Formula & Space group & System & Method & Remark & Result & experiment \\
\hline
Al$_3$As$_2$Sb & No. 119 & -2% biaxial strain in the (001) plane & r2SCAN meta-GGA & - & energy difference ΔE with respect to the unstrained lattice 6.962 meV/atom; mean biaxial stress (tension positive) -2.286 GPa & - \\
SrCaRu2O6 & P4/mmm & at 8 GPa & HSE06 hybrid DFT & doubtful & total magnetic moment per atom 0.40 μB/atom & - \\
AlIn$_3$N$_3$Sb & No. 25 & +3.6% shear strain between [100] and [001] & DFT (PBEsol) & - & calculated band gap E$_g$ 0.00 eV & - \\
aluminum nitride & - & 2D sheet & PBEsol+D3(BJ) & - & average electron effective mass 0.50 m0 & - \\
Al2SeS & - & sheet & r2SCAN meta-GGA & - & calculated band gap E$_g$ 2.40 eV & - \\
ordered W$_{0.25}$Mo$_{0.75}$Te$_2$ & No. 25 & +2% uniaxial strain along [001], other dimensions held & optB88-vdW & - & calculated lowest direct bandgap 0.875 eV & - \\
PbRh$_6$Ge & No. 187 & - & SevenNet-l3i5 (machine-learned potential) & - & E$_{form}$ -0.09 eV/atom & - \\
Ga$_2$NAs & No. 160 & - & BLYP & - & volume 18.7 Å3/atom & - \\
MnPTe$_3$ & - & 2D sheet & HSE06 hybrid DFT & - & largest single-site spin moment (m$_{max}$) 1.244 μ_B & - \\
CsRbPtCl6 & F-43m & at 4.5 GPa & PET-OMat-S (machine-learned potential) & - & volume 25.0 Å3/atom & - \\
ordered Cs$_{0.75}$Li$_{0.25}$Ge & No. 62 & - & PET-OMat-S+D3(BJ) (machine-learned potential) & - & E$_{form}$ -0.28 eV/atom & - \\
NbPb$_2$ScO$_6$ & No. 38 & - & HSE06 hybrid DFT & - & calculated band gap E$_g$ 3.86 eV & NbPb2ScO6 (alloy, Pm-3m): band gap = 3.2 eV (optical absorption edge) \\
SnGeHfSiO$_8$ & No. 44 & - & r2SCAN meta-GGA & - & directional harmonic mean hole mass ⟨1/m$_h$*⟩⁻¹ 1.557 m0 & - \\
Ga$_4$CdZnSe$_8$ & No. 5 & - & PET-OMat-S+D3(BJ) (machine-learned potential) & - & E$_{form}$ -0.60 eV/atom & - \\
Zn2PCl & P3m1 & - & SevenNet-l3i5+D3(BJ) (machine-learned potential) & - & E$_{form}$ -0.44 eV/atom & - \\
VWN$_2$ & No. 164 & - & SevenNet-0 (machine-learned potential) & without LO-TO splitting & highest Γ-point phonon frequency 603 cm-1 & - \\
Pd$_3$Rb$_2$S$_4$ & No. 70 & - & PET-MAD-S 1.6 (machine-learned potential) & - & volume 25.0 Å3/atom & - \\
ZnCd$_2$Cl$_6$ & - & 2D sheet, +1.2% biaxial strain in its plane & DFT-LDA & - & valence band maximum below the vacuum level 7.98 eV & - \\
wurtzite gallium antimonide & No. 186 & - & r2SCAN meta-GGA & - & lowest optical-branch frequency at the BZ center (negative for an imaginary mode) 40.18 cm-1 & - \\
GeHf$_2$N$_4$ & No. 11 & - & DFT (PBEsol) & - & volume 14.5 Å3/atom & - \\
osmium diselenide & No. 58 & - & DFT (PBE) & - & bulk modulus K 143 GPa & - \\
zinc-blende silicon carbide & - & - & GW (G0W0 from PBE) & - & calculated lowest direct bandgap 5.617 eV & smallest direct gap = 6.0 eV (cubic, 300 K) \\
Ta$_3$HfSi$_4$ & No. 51 & - & DFT-LDA & - & volume 15.6 Å3/atom & - \\
Al$_5$Ni & No. 123 & - & EAM (force field) & - & G$_{VRH}$ 31.02 GPa; VRH Young's modulus 82.52 GPa; C11 134.0 GPa; C12 56.59 GPa; C13 65.49 GPa; C33 93.81 GPa & - \\